{"formula": "GaInNAs", "sg": "Pmn21", "xc": "PBEsol", "bulk modulus [GPa]": 94}
{"formula": "hexagonal SrO (strontium monoxide)", "sg": "P6_3/mmc", "case": "initial structure: P63/mmc", "xc": "PBEsol", "volume [Å³/atom]": 20, "experimental value": "SrO (Fm-3m): volume = 14.99 Å³/atom (diffraction)"}
{"formula": "tetragonal Ti3C2N", "sg": "I4/mmm", "xc": "LDA", "volume [Å³/atom]": 10}
{"formula": "Rb2LiIrBr6", "sg": "P-3m1", "xc": "HSE06", "calculated smallest direct gap [eV]": 3.067}
{"formula": "monoclinic Ga3AlN3As", "sg": "Pm", "case": "-2.4% isotropic strain within the (001) plane", "xc": "PBEsol", "remark": "without LO-TO splitting", "top optical phonon [cm-1]": 656}
{"formula": "tetragonal Pd2PtSn", "sg": "P4/mmm", "case": "-3% isotropic strain within the (001) plane", "xc": "vdW-DF2", "calculated band gap [eV]": 0.0}
{"formula": "In4AlPAs4", "sg": "Imm2", "xc": "HSEsol", "calculated band gap [eV]": 1.0}
{"formula": "rhombohedral Cd7S6Se", "sg": "R3m", "xc": "PBEsol", "bulk modulus [GPa]": 60}
{"formula": "monoclinic YSeO3F", "sg": "P2_1/m", "xc": "HSE06", "calculated smallest direct gap [eV]": 5.710}
{"formula": "hexagonal BaAuIn", "sg": "P-6m2", "case": "with the lattice vectors of BaPdIn", "xc": "r2SCAN", "remark": "without LO-TO splitting", "top optical phonon [cm-1]": 159}
{"formula": "MgNiCuZn", "sg": "F-43m", "case": "at 5 GPa", "xc": "HSE06", "volume [Å³/atom]": 13}
{"formula": "HfPb2", "sg": "P4/nmm", "xc": "SevenNet-l3i5 (machine-learned potential)", "volume [Å³/atom]": 27}
{"formula": "orthorhombic Fe3Ga", "sg": "Immm", "xc": "TM", "net moment [μB/atom]": 1.8}
{"formula": "Mg2HgI4", "sg": "R-3m", "xc": "rVV10", "remark": "without LO-TO splitting", "top optical phonon [cm-1]": 278}
{"formula": "TaTiCN", "sg": "Pmn21", "xc": "r2SCAN", "calculated band gap [eV]": 0.0}
{"formula": "HgZn3Se2Te2", "sg": "Cm", "xc": "PET-OMAD-S (machine-learned potential)", "shear modulus (Hill average) [GPa]": 20.26, "Young's modulus (Hill average) [GPa]": 53.74, "Poisson's ratio (Hill average)": 0.326, "longitudinal speed of sound in a polycrystal [km/s]": 3.529, "transverse speed of sound in a polycrystal [km/s]": 1.793, "elastic Debye temperature [K]": 200.2}
{"formula": "monoclinic Ni2Cl5F3", "sg": "Cm", "xc": "HSE06", "remark": "not the ground state; doubtful", "mean electron mass [m_e]": 0.36}
{"formula": "monoclinic ZnCdSSe", "sg": "Cm", "case": "at 1 gigapascals", "xc": "Stillinger-Weber (force field)", "volume [Å³/atom]": 23}
{"formula": "1T-HfSe2", "sg": "P-3m1", "xc": "HSE06+D3(BJ)", "calculated band gap [eV]": 0.8, "experimental value": "band gap = 1.13 eV (1T octahedral layered)"}
{"formula": "trigonal WReS3Te", "sg": "P3m1", "case": "strained +1.12% in shear between [0001] and [1-100]", "xc": "HISS", "calculated band gap [eV]": 0.0}
{"formula": "tetragonal Zr2Cu2GeSiP2", "sg": "P-4m2", "xc": "PET-MAD-S 1.6 (machine-learned potential)", "remark": "without LO-TO splitting", "top optical phonon [cm-1]": 311}
{"formula": "rhombohedral Ca4P2ClI", "sg": "R-3m", "xc": "r2SCAN", "mean electron mass [m_e]": 0.48}
{"formula": "hexagonal NbTiRuC", "sg": "P-6m2", "xc": "HSEsol", "density of states within about 0.2 eV of the Fermi level [states/eV per atom]": 0.430}
{"formula": "hexagonal SrPt2Zn3", "sg": "P6/mmm", "case": "strained +3.38% in shear between [11-20] and [1-100]", "xc": "r2SCAN", "lowest optical phonon at the zone centre (negative if imaginary) [cm⁻¹]": 78.66}
{"formula": "Cs2ThAu2Te4", "sg": "C2/m", "xc": "r2SCAN", "remark": "doubtful", "hole mass (harmonic mean over directions) [m_e]": 0.393}
{"formula": "TiIr6Rh", "sg": "Fm-3m", "xc": "PET-OMat-S (machine-learned potential)", "shear modulus (Hill average) [GPa]": 173.7, "Young's modulus (Hill average) [GPa]": 436.5, "elastic constant C11 [GPa]": 465.0, "elastic constant C12 [GPa]": 215.6, "elastic constant C44 [GPa]": 216.9, "Poisson's ratio (Hill average)": 0.257}
{"formula": "orthorhombic Rh3PtB4", "sg": "C222", "xc": "r2SCAN", "remark": "doubtful: the cell and its end members may not have kept one structure", "energy of mixing from PtB and RhB in the I4/mmm structure [meV/atom]": 27.51}
{"formula": "HfZr2O", "sg": "Cmmm", "case": "on the lattice of HfTi2O", "xc": "PBEsol", "remark": "without LO-TO splitting", "top optical phonon [cm-1]": 657}
{"formula": "Nb2MoRu4Cu", "sg": "P4/mmm", "xc": "MACE-MPA-0 (machine-learned potential)", "remark": "doubtful: it relaxed to a cell whose proportions differ from the given one's by over 8%", "volume [Å³/atom]": 15}
{"formula": "orthorhombic Cd2MgS2Te", "sg": "Imm2", "xc": "mBEEF", "energy of formation [eV/atom]": -0.9}
{"formula": "trigonal BaInGeH", "sg": "P3m1", "xc": "PBEsol", "hole mass (harmonic mean over directions) [m_e]": 0.765, "shear modulus (Hill average) [GPa]": 32.70, "Young's modulus (Hill average) [GPa]": 78.34, "elastic constant C11 [GPa]": 111.1, "elastic constant C12 [GPa]": 28.49}
{"formula": "cubic InSnSb", "sg": "F-43m", "xc": "HSE06", "lowest optical phonon at the zone centre (negative if imaginary) [cm⁻¹]": 67.51}